DFT results

| crystal | space group | method | computed direct gap E$_g$^dir [eV] | density [g/cm3] | observed |
|---|---|---|---|---|---|
| LiCoPO4 | Cmcm | r2SCANh | 3.39 | 3.93 | LiCoPO4 (Pnma): optical gap = 4.6 eV (powder, main absorption edge in diffuse reflectance) |